Crystal  Symmetry  System  experiment  Theory  Result
monoclinic C2H8FN4O4P  Cc, no. 9  under uniaxial strain of -2.4% in the [001] direction  -  DD-r2SCANH  calculated smallest direct gap 9.305 eV
CaH2Se2  P-3m1  -  -  HSE06 hybrid DFT  calculated smallest direct gap 4.203 eV
triclinic C11H15AgCl2N2O2  P1, no. 1  -  -  HSE06+D3(BJ)  calculated smallest direct gap 1.709 eV; hole mass (harmonic mean over directions) 3.633 m_e
orthorhombic B2NP  Pmma, no. 51  -  -  r2SCAN+D3(BJ)  calculated smallest direct gap 0.960 eV
trigonal Cl6Mg2Pb  P-31m, no. 162  shear strain of +2.25% between the [1-100] and [11-20] directions  -  HSE06 hybrid DFT  calculated smallest direct gap 5.266 eV; median energy of the optical transitions 10.64 eV; energy relative to the unstrained cell 0.836 meV/atom; shear stress 0.381 GPa
tetragonal BaCa2SrTe8  P422, no. 89  -  -  M08-SO  calculated smallest direct gap 3.432 eV
triclinic C14H6Mn2O6  P-1, no. 2  -  -  HSE06+D3  calculated smallest direct gap 3.952 eV
ZnGa2SnN4  Pm  -  -  SOGGA11  calculated smallest direct gap 0.391 eV
trigonal AlBaGeH  P3m1, no. 156  -  -  HSE06@PBE  calculated smallest direct gap 1.621 eV
hexagonal HInNaSb  P6_3mc, no. 186  at the lattice parameters of NaInAsH  -  TPSSh  calculated smallest direct gap 2.196 eV
orthorhombic GeLi2S2Se2Zn  Fmm2, no. 42  -  -  r2SCAN meta-GGA  calculated smallest direct gap 1.714 eV
tetragonal Br2Cl4SeTl2  I4/mmm, no. 139  under biaxial strain of +1.5% in the (001) plane  -  HSE06 hybrid DFT  calculated smallest direct gap 3.223 eV; hole mass (harmonic mean over directions) 1.645 m_e; energy relative to the unstrained cell 0.624 meV/atom; mean in-plane stress, positive in tension 0.280 GPa
In2ScAl5N8  Cm  -  -  GW (G0W0@r2SCAN)  calculated smallest direct gap 3.401 eV
trigonal F9GaSc2  P-3m1, no. 164  under uniaxial strain of -1.2% in the [0001] direction  -  r2SCAN meta-GGA  calculated smallest direct gap 7.244 eV
tetragonal ordered Mg0.5Cd0.5Te  P-4m2, no. 115  -  -  AM05  calculated smallest direct gap 1.462 eV
trigonal S6Sn2Te  P-31m, no. 162  -  -  M08-HX  calculated smallest direct gap 3.968 eV
triclinic C4H16B5NO11  P1, no. 1  -  -  optB86b-vdW  calculated smallest direct gap 5.417 eV
orthorhombic BrIrSe  Pmmn, no. 59  under an applied pressure of 3 GPa  -  HSE06+D3(BJ)  calculated smallest direct gap 0.655 eV
monoclinic C10H12N2  Cc, no. 9  under an applied pressure of 1 GPa  -  r2SCAN0  calculated smallest direct gap 4.810 eV
C10H8  P21/c  at 1 GPa  C10H8 (P21/c) at ambient pressure: optical gap = 3.9 eV (lowest singlet exciton)  HSE06+D3  calculated smallest direct gap 4.001 eV; hole mass (harmonic mean over directions) 2.107 m_e
rhombohedral B2BiO7PbSb  R3, no. 146  at the lattice parameters of BaBiSbB2O7  -  RS-DDH  calculated smallest direct gap 4.238 eV
Zr3TiS8  Cmmm  -  -  HSE06 hybrid DFT  calculated smallest direct gap 1.019 eV
β-acetonitrile (C2H3N)  -  under an applied pressure of 3 GPa  -  r2SCAN+D4  calculated smallest direct gap 6.661 eV
tetragonal BeCd3S4  I-42m, no. 121  -  -  DFT-LDA  calculated smallest direct gap 1.431 eV